crystal & space group & system & experiment & method & remark & result \\
\hline
alpha-moly disilicide(001) & - & film 15.7 angstroms in thickness & MoSi2 (I4/mmm): work function = 4.73 eV & GGA-PBE & - & work function 4.46 eV \\
rhombohedral ZnAg & R-3m & - & ZnAg (Pm-3m): volume = 15.72 Å³/atom (diffraction) & SevenNet-0 (machine-learned potential) & - & volume 16.6 Å³/atom \\
trigonal VAlC2(11-20) & P3m1 & film 5.1 angstroms in thickness & - & rev-vdW-DF2 & - & work function 4.34 eV \\
trigonal NbTaSrBa3O9 & P3m1 & - & - & LDA & - & computed band gap 3.13 eV \\
zinc blende indium monoantimonide & - & - & a = 6.479 Å (298 K) & LDA & - & lattice constant a 6.459 Å \\
orthorhombic NbTaSc2O8(001) & Immm & film 3.4 angstroms in thickness & - & GGA-PBE & doubtful: it includes the strain energy of another functional's geometry & surface energy 0.87 J/m2 \\
monoclinic Al2In3As2P3 & Cm & - & - & GGA-PBE & - & volume 25.2 Å³/atom \\
trigonal SnSi2Ge3(11-20) & P3m1 & slab thickness 4.1 Å, H-passivated & - & r²SCAN & - & electron affinity 2.82 eV \\
tetragonal GaInTe5(100) & I-4 & film 11.9 angstroms in thickness & - & LDA & - & computed smallest direct gap 0.945 eV \\
orthorhombic Ge2ZrTiO8 & C222 & neutral interstitial O, 36-site supercell & - & HSE & - & computed widest gap near the Fermi level 4.497 eV; computed gap between filled and empty levels 4.497 eV \\
hexagonal Pb2Au4Zr3 & P-62m & - & - & GGA-PBEsol & - & volume 20.0 Å³/atom \\
cubic perovskite strontium zirconium trioxide & - & - & SrZrO3 (Pnma): bulk modulus = 157 GPa (powder, quoted from McKnight et al. and Knight and Bull) & SevenNet-l3i5 (machine-learned potential) & - & bulk modulus 154 GPa \\
ZrTiO4 & C2/m & - & - & rigid-ion Morse (force field) & - & volume 13.5 Å³/atom \\
orthorhombic Mo2WNbS8 & Pmm2 & neutral interstitial W, vs. pure elements, 24 atoms/cell & - & PET-MAD-S 1.6 (machine-learned potential) & doubtful: it includes the strain energy of another functional's geometry & formation energy 1.41 eV \\
body-centered cubic wolfram(110) & - & film 17.9 angstroms in thickness & work function = 5.15 eV (bcc, single crystal, (110) face, contact potential difference) & RPBE & - & work function 4.69 eV \\
rhombohedral C (carbon) & R-3 & (10-11) surface plane, slab thickness 3.9 Å, H-passivated & - & GGA-PBE & doubtful: it includes the strain energy of another functional's geometry & surface energy relative to the bulk and H2 molecules -1.595 J/m² \\
PbFCl-type SrFCl(100) & - & film 10.4 angstroms in thickness & - & vdW-DF2 & - & electron affinity 1.27 eV \\
KRbMg4As2S2 & C222 & - & - & GGA-PBEsol & doubtful: it includes the strain energy of another functional's geometry & formation energy -0.78 eV/atom \\
orthorhombic Al3NiPtTi & Amm2 & - & - & EAM (force field) & doubtful: it relaxed to a cell whose proportions differ from the given one's by over 8% & shear modulus (Hill average) 41.17 GPa; Young's modulus (Hill average) 111.8 GPa; Poisson's ratio (Hill average) 0.358; longitudinal speed of sound in a polycrystal 5.170 km/s; transverse speed of sound in a polycrystal 2.431 km/s; elastic Debye temperature 328.9 K \\
ZnLi & - & (111)-oriented film, approximately 14 Å thick, with Mg on the outermost Li sites & - & GGA-PBE & - & work function 3.11 eV \\
wurtzite aluminum monophosphide(10-10) & P63mc & film 13.4 angstroms in thickness & bulk AlP (F-43m): band gap = 2.45 eV (300 K, indirect absorption edge) & HSE06@PBE & - & computed band gap 2.49 eV \\
BaS2 & C2/c & neutral Ba vacancy, 24-atom cell & - & AM05 & doubtful: the moment doesn't fit the electron count, so bands are partly filled on this k-mesh & net spin moment of the cell 1.72 μB; largest spin moment on one atom 0.171 μB \\
tetragonal WMoZr2Te16 & I422 & - & - & GGA-PBEsol & - & formation energy -0.31 eV/atom \\
orthorhombic TaAgK2S4(010) & Fddd & film 10.1 angstroms in thickness & - & LAK & doubtful: it includes the strain energy of another functional's geometry & surface energy 0.27 J/m2 \\
theta-aluminum(III) oxide(100) & C2/m & film 5.8 angstroms in thickness & - & GGA-PBE & - & mean distance to the nearest neighbour 1.806 Å; distance between the film's outermost nuclei 3.947 Å; shortest distance between two atoms 1.788 Å \\
rhombohedral Hf3TiC3N & R3m & - & - & GGA-PBE & - & lattice constant a 3.228 Å; lattice constant c 31.38 Å \\
WMoS4 & R3m & V substituting for Mo, 1 in 4 & - & GGA-PBE & doubtful: it includes the strain energy of another functional's geometry & substitution energy 0.09 eV \\
rhombohedral Sb & R-3m & (11-20) surface, 8.8 Å film & - & GGA-PBE & - & density of states within about 0.2 eV of the Fermi level 0.223 states/eV per atom \\
wurtzite zinc telluride(11-20) & - & film 4.4 angstroms in thickness & ZnTe (F-43m): surface energy = 0.56 J/m² ((110) face, fracture energy, fracture experiments) & MACE-MPA-0 (machine-learned potential) & - & surface energy 0.15 J/m2 \\
rhombohedral FePd (iron palladium) & R-3m & (11-20) surface plane, film 8.1 angstroms in thickness & - & GGA-PBE & - & work function 4.44 eV \\
tetragonal PrSbTe & P4/nmm & - & - & GGA-PBEsol & - & magnetic moment 0.64 μB/atom \\
1T-HfS2 & P-3m1 & sheet, 3 layers & - & GGA-PBE & - & electron effective mass 0.46 m_e \\